First-principles data

SevenNet-0 (machine-learned potential) run on tetragonal NpNi2Si2 (I4/mmm) finished: atomic volume = 14.6 A^3/atom
PBEsol run on CdCr2VO6 (R3), R3 order with 75% unlike pairs finished: atomic volume = 10.2 A^3/atom
r2SCAN run on trigonal Ga3NP2 (P3m1) finished: atomic volume = 17.2 A^3/atom
MACE-MPA-0+D3(BJ) (machine-learned potential) run on Al2SSe2 (I41md), at 4 GPa finished: atomic volume = 23.4 A^3/atom
PBEsol run on orthorhombic Ti2TaAl3 (Cmmm) finished: atomic volume = 15.9 A^3/atom
r2SCAN run on rhombohedral MgZn6Te7 (R3m) finished: atomic volume = 29.3 A^3/atom
r2SCAN+rVV10 run on trigonal SrAg2C2O6 (P-3) finished: atomic volume = 13.9 A^3/atom
r2SCAN+D3(BJ) run on HfZr2PtTe8 (P2/m) finished: atomic volume = 29.7 A^3/atom
rVV10 run on monoclinic C12H8O2S (C2/c), at 0.5 GPa finished: atomic volume = 9.9 A^3/atom; vs lab value: C12H8O2S (C2/c) at ambient pressure: volume = 10.61 Å³/atom (173 K, diffraction)
EAM (force field) run on tetragonal TaTi (P4/nmm), (100) in-plane biaxial strain of +1.5% finished: atomic volume = 18.1 A^3/atom
r2SCAN run on rhombohedral TaTiCo3Cu (R3m), ε_[0001] = +0.8%, uniaxial finished: atomic volume = 12.4 A^3/atom
r2SCAN run on C49 ZrSi2, at 15 GPa finished: atomic volume = 15.2 A^3/atom; vs lab value: ZrSi2 (Cmcm) at ambient pressure: volume = 16.79 Å³/atom (diffraction)
PBEsol run on cubic V4GaS8 (F-43m), (001) in-plane biaxial strain of +0.75% finished: atomic volume = 16.7 A^3/atom; vs lab value: unstrained V4GaS8 (F-43m): volume = 17.34 Å³/atom (diffraction)
MACE-MPA-0 (machine-learned potential) run on Sc8VCu2 (C2/m) finished: atomic volume = 21.0 A^3/atom
r2SCAN run on ZrNbZn6 (Amm2) finished: atomic volume = 15.6 A^3/atom
MACE-MPA-0 (machine-learned potential) run on hexagonal Ti2Rh2GaAl (P-6m2) finished: atomic volume = 14.9 A^3/atom
SCAN+rVV10 run on YHfPt2 (P4/mmm) finished: atomic volume = 19.2 A^3/atom
r2SCAN run on tetragonal Pt5Pd2Zn (I4/mmm), (100) in-plane biaxial strain of -2.4% finished: atomic volume = 14.7 A^3/atom
r2SCAN run on TaCu2 (Fd-3m) finished: atomic volume = 13.5 A^3/atom
PBEsol run on rhombohedral SnGe11Si2 (R3m), at 6 GPa finished: atomic volume = 21.4 A^3/atom
PBEsol run on tetragonal Mo5Ge3 (I4/mcm), ε_[001] = +0.75%, uniaxial finished: atomic volume = 14.8 A^3/atom
PBEsol+D3 run on monoclinic In3Ga2NAs4 (Cm) finished: atomic volume = 23.0 A^3/atom
PBEsol run on AuCuFe2O4 (P-6m2) (remark: doubtful: it relaxed to a cell whose proportions differ from the given one's by over 8%) finished: atomic volume = 10.3 A^3/atom
PBEsol run on orthorhombic Co3Ni5 (Pmm2) finished: atomic volume = 10.4 A^3/atom